When VPd2 [Immm] (-2.4% uniaxial strain along [001]) is calculated with MEAM (force field), the V/N is 14 A^3/atom. Measurements on unstrained VPd2 (Immm) find a volume of 14.18 Å³/atom (diffraction).
We ran TM on Nb5Mo [Cmmm] (-3.6% uniaxial strain along [010]) and found that its V/N is 17 A^3/atom.